First-principles data

## orthorhombic Sc5InN6 (#65), +2% biaxial strain in the (100) plane, other dimensions held
SevenNet-l3i5 (machine-learned potential) results
energy relative to the unstrained cell: 12.65 meV/atom
mean in-plane stress, positive in tension: 8.088 GPa

## Cd2ZnSe3 (P3m1), +0.75% biaxial strain in the (11-20) plane
DFT (PBEsol) results
calculated smallest direct gap: 0.496 eV
experimental value: unstrained Cd2ZnSe3 (alloy, P63mc): band gap = 1.99 eV (295 K, photoluminescence)

## trigonal PbSiBi2 (#156)
DFT (PBE) results
mean Fermi velocity: 7.072 10⁵ m/s

## layered perovskite KLaTiO4, +1.6% biaxial strain in the (001) plane
DFT (PBEsol) results
remark: doubtful
hole mass (harmonic mean over directions): 5.053 m_e

## tetragonal ordered Mg0.5Zn0.5O (#123)
DFT (PBEsol) results
energy of formation: -1.62 eV/atom

## RuW2NbO8 (Cmmm), +4.5% uniaxial strain along [001]
DFT (PBEsol) results
volume: 11.2 Å³/atom

## PbO, atomically thin sheet, +1% biaxial strain in its plane
TPSS results
energy relative to the unstrained cell: 1.149 meV/atom
mean in-plane stress, positive in tension: 0.548 N/m

## WMoO6 (P4/mmm)
revPBE results
energy of formation: -1.84 eV/atom

## rhombohedral Nb2CGe (#166)
SevenNet-0 (machine-learned potential) results
bulk modulus: 186 GPa

## wurtzite GaAs (#186), -1.5% biaxial strain in the (0001) plane
DFT (PBEsol) results
remark: without LO-TO splitting
top optical phonon: 278 cm-1
experimental value: GaAs (P63mc): highest zone-centre phonon = 267 cm⁻¹ (nanostructure, Raman scattering at room temperature)

## IrAuZn2Ge2 (R3m)
DFT (PBEsol) results
density of states within about 0.2 eV of the Fermi level: 0.402 states/eV per atom

## orthorhombic InAl5Sb6 (#25)
PET-MAD-S 1.6 (machine-learned potential) results
volume: 30.4 Å³/atom

## rhombohedral ordered CdSe0.5Te0.5 (#160)
HSE06@PBE results
calculated band gap: 0.80 eV

## monoclinic Ba4InNbO8 (#12)
MACE-MPA-0 (machine-learned potential) results
bulk modulus: 96 GPa

## KBaZrNbO6 (F-43m), -0.8% biaxial strain in the (001) plane
DFT-LDA results
calculated smallest direct gap: 2.225 eV

## trigonal Hg2Mn4Se5Te (#156)
SevenNet-l3i5 (machine-learned potential) results
elastic constant C44: 10.42 GPa
Poisson's ratio (Hill average): 0.399
longitudinal speed of sound in a polycrystal: 3.169 km/s
transverse speed of sound in a polycrystal: 1.298 km/s
elastic Debye temperature: 143.2 K